DFT results

In experiments on CoTiO3 (R-3), the volume is 10.31 Å³/atom (diffraction). Within r2SCANh, ilmenite cobalt(II) titanate is found to have a volume of 10.2 Å^3/atom. Experimentally, LaRhO3 (Pnma) has a band gap of 1.35 eV. Within revTPSS, perovskite lanthanum rhodate is found to have a calculated E_gap of 0.73 eV. Experimentally, KSb (P21/c) has a = 7.156, b = 6.917, c = 13.355 Å (diffraction, on the paper's own axes). Within PBE0, monoclinic KSb (#14) is found to have a lattice constant a of 7.273 Å, a unit-cell parameter b of 6.972 Å, a c of 13.518 Å and an angle β between lattice vectors a and c of 115.28 deg. Within r2SCAN+rVV10, orthorhombic LuNiSi3 (#65) is found to have a ΔEf of -0.69 eV/atom.